Ti2RuSi2 (No. 71), +1.6% biaxial strain in the (001) plane
functional: PET-OMat-S (machine-learned potential)
remark: without LO-TO splitting
maximum zone-center phonon frequency (no LO-TO splitting): 454 cm⁻¹

SrPb5Se6 (No. 12)
functional: r2SCAN meta-GGA
remark: without LO-TO splitting
maximum zone-center phonon frequency (no LO-TO splitting): 145 cm⁻¹

IrSbP (P21/c)
functional: SevenNet-0 (machine-learned potential)
remark: without LO-TO splitting
maximum zone-center phonon frequency (no LO-TO splitting): 354 cm⁻¹

WO2Cl2 (No. 26)
functional: rVV10
remark: without LO-TO splitting
maximum zone-center phonon frequency (no LO-TO splitting): 951 cm⁻¹

Au7Sn (No. 225)
functional: PET-MAD-S 1.6 (machine-learned potential)
remark: without LO-TO splitting
maximum zone-center phonon frequency (no LO-TO splitting): 128 cm⁻¹

MgVO3 (No. 63), +1.6% biaxial strain in the (100) plane
functional: HISS
remark: without LO-TO splitting
maximum zone-center phonon frequency (no LO-TO splitting): 1023 cm⁻¹

InVO2 (R-3m)
functional: HSE03
remark: without LO-TO splitting
maximum zone-center phonon frequency (no LO-TO splitting): 611 cm⁻¹

AuCuHgSiS4 (No. 82)
functional: DFT (PBEsol)
remark: without LO-TO splitting
maximum zone-center phonon frequency (no LO-TO splitting): 478 cm⁻¹

ScRuCo2C (No. 123), -1% biaxial strain in the (001) plane
functional: DFT (PBEsol)
remark: without LO-TO splitting
maximum zone-center phonon frequency (no LO-TO splitting): 617 cm⁻¹

SrTeF6 (No. 12)
functional: DFT (PBEsol)
remark: without LO-TO splitting
maximum zone-center phonon frequency (no LO-TO splitting): 553 cm⁻¹

MoGeSi (No. 123)
functional: PET-OMat-S (machine-learned potential)
remark: without LO-TO splitting
maximum zone-center phonon frequency (no LO-TO splitting): 395 cm⁻¹

Ba2Sr2P2O (I4/mmm), -1% biaxial strain in the (001) plane
functional: SevenNet-0+D3(BJ) (machine-learned potential)
remark: without LO-TO splitting
maximum zone-center phonon frequency (no LO-TO splitting): 314 cm⁻¹

Ba4Y3LuO10 (Cm)
functional: r2SCAN meta-GGA
remark: without LO-TO splitting
maximum zone-center phonon frequency (no LO-TO splitting): 648 cm⁻¹

RbK2I3 (No. 164)
functional: SevenNet-l3i5+D3(BJ) (machine-learned potential)
remark: without LO-TO splitting
maximum zone-center phonon frequency (no LO-TO splitting): 126 cm⁻¹

CaCu2SiSe4 (No. 121)
functional: r2SCAN meta-GGA
remark: without LO-TO splitting
maximum zone-center phonon frequency (no LO-TO splitting): 411 cm⁻¹

PdNi5 (Cmmm)
functional: DFT (PBEsol)
remark: without LO-TO splitting
maximum zone-center phonon frequency (no LO-TO splitting): 285 cm⁻¹

Rh4SiP (No. 166)
functional: DFT (PBEsol)
remark: without LO-TO splitting
maximum zone-center phonon frequency (no LO-TO splitting): 384 cm⁻¹

LaPdZn2Al (No. 44)
functional: r2SCAN meta-GGA
remark: without LO-TO splitting
maximum zone-center phonon frequency (no LO-TO splitting): 264 cm⁻¹

In2Ga3N4Sb (No. 160)
functional: DFT (PBEsol)
remark: without LO-TO splitting
maximum zone-center phonon frequency (no LO-TO splitting): 678 cm⁻¹

CsSrIrH6 (No. 216), on the lattice of CsBaIrH6
functional: DFT (PBEsol)
remark: without LO-TO splitting
maximum zone-center phonon frequency (no LO-TO splitting): 1981 cm⁻¹

SnFBr (No. 12), at 2 GPa
functional: r2SCAN+rVV10
remark: without LO-TO splitting
maximum zone-center phonon frequency (no LO-TO splitting): 303 cm⁻¹

Ba2HfS2Se2 (No. 139), +2.4% biaxial strain in the (001) plane
functional: r2SCAN meta-GGA
remark: without LO-TO splitting
maximum zone-center phonon frequency (no LO-TO splitting): 294 cm⁻¹

MgCuPdAu (No. 47)
functional: PET-OMAD-S (machine-learned potential)
remark: without LO-TO splitting
maximum zone-center phonon frequency (no LO-TO splitting): 282 cm⁻¹

CsCuC2 (No. 123)
functional: vdW-DF3-opt2
remark: without LO-TO splitting
maximum zone-center phonon frequency (no LO-TO splitting): 1961 cm⁻¹
experiment: CsCuC2 (P42/mmc): highest zone-centre phonon 1945 cm⁻¹ (powder, Raman)

Cu2CdPbS4 (I-42m)
functional: DFT-LDA
remark: without LO-TO splitting
maximum zone-center phonon frequency (no LO-TO splitting): 312 cm⁻¹

BaScCuTe3 (No. 63)
functional: PET-MAD-S 1.6 (machine-learned potential)
remark: without LO-TO splitting
maximum zone-center phonon frequency (no LO-TO splitting): 220 cm⁻¹

Ta2W2Nb (I4mm)
functional: DFT (PBEsol)
remark: without LO-TO splitting
maximum zone-center phonon frequency (no LO-TO splitting): 228 cm⁻¹

Zr2Ti2GeSi (No. 99), -1% biaxial strain in the (001) plane
functional: r2SCAN meta-GGA
remark: without LO-TO splitting
maximum zone-center phonon frequency (no LO-TO splitting): 349 cm⁻¹

Ni2Ru3 (No. 166)
functional: MACE-MPA-0 (machine-learned potential)
remark: without LO-TO splitting
maximum zone-center phonon frequency (no LO-TO splitting): 201 cm⁻¹

Ca2Au3Ga (No. 8)
functional: PET-OMat-S (machine-learned potential)
remark: without LO-TO splitting
maximum zone-center phonon frequency (no LO-TO splitting): 197 cm⁻¹

Ag2HgGeS2Te2 (No. 42)
functional: r2SCAN meta-GGA
remark: without LO-TO splitting
maximum zone-center phonon frequency (no LO-TO splitting): 340 cm⁻¹

MgLa4Zn (No. 123)
functional: DFT (PBEsol)
remark: without LO-TO splitting
maximum zone-center phonon frequency (no LO-TO splitting): 206 cm⁻¹